{"compound": "Pt2W", "space_group": "I4/mmm", "method": "rev-vdW-DF2", "heat of formation [eV per atom]": -0.23}
{"compound": "γ-GaSe", "space_group": "R3m", "method": "SCAN+rVV10", "heat of formation [eV per atom]": -0.61, "lab value": "GaSe (phase not stated): formation enthalpy = -0.7587 eV/atom (298 K)"}
{"compound": "Al2InAs2P", "space_group": "Pm", "method": "SevenNet-0+D3(BJ) (machine-learned potential)", "shear modulus (VRH average) [GPa]": 28.62, "isotropic Young's modulus in the Voigt–Reuss–Hill (VRH) scheme [GPa]": 75.66, "Hill-averaged Poisson ratio": 0.322, "empirically predicted hardness H_V [GPa]": 4.322, "longitudinal wave velocity of the polycrystalline aggregate [km/s]": 5.150, "v_t (polycrystal) [km/s]": 2.641}
{"compound": "CsIrS2", "space_group": "R3m", "method": "PBEsol", "conduction-band effective mass [m_0]": 0.48}
{"compound": "Zn2LaBaSr8", "space_group": "I4/mmm", "method": "PBEsol", "average DOS within approximately ±0.4 eV of the Fermi level [states/eV per atom]": 1.313, "shear modulus (VRH average) [GPa]": 9.26, "isotropic Young's modulus in the Voigt–Reuss–Hill (VRH) scheme [GPa]": 23.21, "maximum phonon frequency at Γ (simulation cell) [cm^-1]": 115.9, "mixing enthalpy with respect to P4/mmm Sr4LaZn and P4/mmm Sr4BaZn [meV/atom]": 21.90, "Hill-averaged Poisson ratio": 0.253}
{"compound": "HgKRbSe", "space_group": "I-4m2", "method": "r2SCAN", "ε(0)": 15.8}
{"compound": "GaRe3", "space_group": "Fm-3m", "method": "PBEsol", "B_0 [GPa]": 323}
{"compound": "BeZnTe2", "space_group": "Pmn21", "system": "-2.4% uniaxial strain along [001]", "method": "PBEsol", "ΔE vs. the undeformed cell [meV/atom]": 2.515, "uniaxial stress (+ tensile, − compressive) [GPa]": -1.320}
{"compound": "Au4AgZr", "space_group": "F-43m", "method": "EAM (force field)", "shear modulus (VRH average) [GPa]": 29.57, "isotropic Young's modulus in the Voigt–Reuss–Hill (VRH) scheme [GPa]": 82.69, "C11 [GPa]": 163.5, "C12 [GPa]": 121.5, "C44 [GPa]": 37.23, "Hill-averaged Poisson ratio": 0.398}
{"compound": "Ti5Pt", "space_group": "Cmmm", "method": "MACE-MPA-0 (machine-learned potential)", "shear modulus (VRH average) [GPa]": 33.77, "isotropic Young's modulus in the Voigt–Reuss–Hill (VRH) scheme [GPa]": 92.97, "Hill-averaged Poisson ratio": 0.377, "longitudinal wave velocity of the polycrystalline aggregate [km/s]": 4.817, "v_t (polycrystal) [km/s]": 2.144, "θ_D from the mean sound velocity [K]": 283.7}
{"compound": "Al3RhIr2Zr3", "space_group": "P-62m", "method": "MS2", "remark": "doubtful: it includes the strain energy of another functional's geometry", "heat of formation [eV per atom]": -0.91}
{"compound": "cubic zinc peroxide", "method": "HSE06", "calculated E_gap [eV]": 4.45, "lab value": "ZnO2 (Pa-3): band gap = 4.6 eV (nanostructure, optical absorption)"}
{"compound": "Al4Cu3Rh", "space_group": "P4/mmm", "method": "MACE-MPA-0 (machine-learned potential)", "shear modulus (VRH average) [GPa]": 42.63, "isotropic Young's modulus in the Voigt–Reuss–Hill (VRH) scheme [GPa]": 115.7, "C11 [GPa]": 149.4, "C12 [GPa]": 125.5, "C13 [GPa]": 122.9, "C33 [GPa]": 186.4}
{"compound": "MoW2TaN4", "space_group": "Pmm2", "method": "vdW-DF2", "average DOS within approximately ±0.2 eV of the Fermi level [states/eV per atom]": 0.499}
{"compound": "Rh5Nb", "space_group": "Cmmm", "system": "-1.2% isotropic strain within the (001) plane", "method": "r2SCAN", "average DOS within approximately ±0.2 eV of the Fermi level [states/eV per atom]": 0.746, "ΔE vs. the undeformed cell [meV/atom]": 5.791, "mean biaxial stress (tension positive) [GPa]": -5.589}
{"compound": "Zn2PtSi", "space_group": "P63/mmc", "method": "r2SCAN+SOC", "atomic volume [A^3/atom]": 15.0}
{"compound": "Al4Ir5RuMo2", "space_group": "I4/mmm", "method": "r2SCAN", "average DOS within approximately ±0.4 eV of the Fermi level [states/eV per atom]": 0.286}
{"compound": "Ga2Fr2As2O", "space_group": "C2/m", "method": "HSE06", "calculated direct gap E_g,dir [eV]": 1.603}
{"compound": "sulvanite copper niobium sulfide", "method": "r2SCAN", "a [Å]": 5.484, "theoretical density [g/cm³]": 4.146, "mean NN distance [Å]": 2.327, "lab value": "a = 5.501 Å (powder XRD)"}
{"compound": "SrCa3Zn2", "space_group": "P4mm", "method": "HSE06", "average DOS within approximately ±0.2 eV of the Fermi level [states/eV per atom]": 0.656}
{"compound": "Co2IrLa", "space_group": "C2/m", "method": "optB86b-vdW", "remark": "doubtful: it includes the strain energy of another functional's geometry", "heat of formation [eV per atom]": -0.21}
{"compound": "ZrY2O3", "space_group": "I4/mmm", "system": "lattice fixed to that of Y2ZrN3", "method": "r2SCAN", "remark": "doubtful", "average DOS within approximately ±0.2 eV of the Fermi level [states/eV per atom]": 0.303}
{"compound": "HfTeH2", "space_group": "R-3m", "method": "rev-vdW-DF2", "heat of formation [eV per atom]": -0.61}
{"compound": "PtZr2S6", "space_group": "P-3m1", "method": "r2SCAN+D3(BJ)", "conduction-band effective mass [m_0]": 0.63}
{"compound": "Y3RhAl3Sn2", "space_group": "P-62m", "method": "MACE-MPA-0 (machine-learned potential)", "remark": "without LO-TO splitting", "maximum zone-center phonon frequency (no LO-TO splitting) [cm^-1]": 308}
{"compound": "L12 Ni3Sn", "space_group": "Pm-3m", "method": "r2SCAN", "remark": "doubtful", "electron-phonon coupling strength λ": 0.101, "electron mean free path (EMFP) at room temperature [nm]": 16.16}
{"compound": "B3N2Sb", "space_group": "P-4m2", "method": "SCAN", "remark": "doubtful: it includes the strain energy of another functional's geometry", "heat of formation [eV per atom]": -0.10}
{"compound": "1T-platinum ditelluride", "system": "uniaxially strained by -1% along [11-20]", "method": "HSE06", "atomic volume [A^3/atom]": 25.2, "lab value": "unstrained PtTe2 (P-3m1): volume = 24.43 Å³/atom (diffraction)"}
{"compound": "MgSnPAs", "space_group": "R3m", "method": "r2SCAN-L", "atomic volume [A^3/atom]": 26.3}
{"compound": "GaTaO4", "space_group": "Cmmm", "method": "PBEsol0", "calculated direct gap E_g,dir [eV]": 4.244}
{"compound": "ZnHg3CdS5", "space_group": "R3m", "system": "2 GPa", "method": "HSE06", "calculated E_gap [eV]": 0.97}
{"compound": "Pb3BaSbSe2Br", "space_group": "Immm", "method": "PET-OMAD-S (machine-learned potential)", "maximum phonon frequency at Γ (simulation cell) [cm^-1]": 159.0}